According to PBE+D3(BJ), YTaIBr7 (P1) has an energy of formation of -1.46 eV/atom.
At the PET-OMat-S (machine-learned potential) level, Co3Pd (P-6m2) shows an energy of formation of 0.06 eV/atom.
At the DFT-PBEsol level, NbZr2O6 (I4/mmm) shows an energy of formation of -3.16 eV/atom.
According to TPSS, NaMnF3 (sodium trifluoromanganate) (Pm-3m) (remark: doubtful: it includes the strain energy of another functional's geometry) has an energy of formation of -2.44 eV/atom.
According to DFT-PBE, Ti4Co5Pt (P4/mmm) has an energy of formation of -0.34 eV/atom.
According to rVV10, AlBP2 (P-3m1) has an energy of formation of 0.15 eV/atom.
At the DFT-PBE level, Rb3PtO2 (P4_2/mnm) shows an energy of formation of -0.93 eV/atom.
At the DFT (r2SCAN) level, In4GaP5 (Imm2) (remark: doubtful: it includes the strain energy of another functional's geometry) shows an energy of formation of -0.39 eV/atom.
According to MACE-MPA-0 (machine-learned potential), α-caesium perrhenate has an energy of formation of -2.07 eV/atom. In the lab, CsReO4 (Pnma) shows a formation enthalpy of -1104 kJ/mol (evaluated thermochemical data).
At the PET-OMat-S (machine-learned potential) level, Fe4As (Pm-3m) shows an energy of formation of 0.88 eV/atom.
At the DFT-PBE level, Rb2SrCaBr6 (P2_1/c) shows an energy of formation of -2.08 eV/atom.
According to DFT-PBE, CoNiGeSi (P4mm) has an energy of formation of -0.24 eV/atom.
At the DFT (r2SCAN) level, BaH2 (barium dihydride) (P6_3/mmc) shows an energy of formation of -0.62 eV/atom. In the lab, BaH2 (Pnma) shows a formation enthalpy of -40.9 kcal/mol (298 K).
At the MACE-MPA-0 (machine-learned potential) level, a 2D slab of In3TeSeS shows an energy of formation of -0.47 eV/atom.
At the AM05 level, Y2GaAlN4 (Imma) (Imma order with 62% unlike pairs) (remark: doubtful: it includes the strain energy of another functional's geometry) shows an energy of formation of -0.99 eV/atom.
At the DFT (r2SCAN) level, Ba2TiVO6 (P4/mmm) shows an energy of formation of -3.22 eV/atom.
According to DFT (LDA), Y2ScInN4 (Cm) (remark: doubtful: it includes the strain energy of another functional's geometry) has an energy of formation of -1.58 eV/atom.
At the PET-MAD-S 1.6 (machine-learned potential) level, BaSrSi4 (P2/m) shows an energy of formation of -0.42 eV/atom.
According to SevenNet-0 (machine-learned potential), Al2Ge2O5 (P-3m1) (remark: doubtful: it includes the strain energy of another functional's geometry) has an energy of formation of -1.72 eV/atom.
At the DFT-PBE level, SnGeSb4Se8 (P1) shows an energy of formation of -0.23 eV/atom.
At the DFT-PBE level, Sn2Ge3C3 (P3m1) shows an energy of formation of 0.68 eV/atom.
At the rev-vdW-DF2 level, LiCoPO4 (lithium cobalt(II) phosphate) (R-3) shows an energy of formation of -1.94 eV/atom.
At the PET-OMAD-S (machine-learned potential) level, In4GaAs3N8 (P3m1) shows an energy of formation of 0.28 eV/atom.
According to PW91, TiSiO4 (I-4) has an energy of formation of -2.90 eV/atom.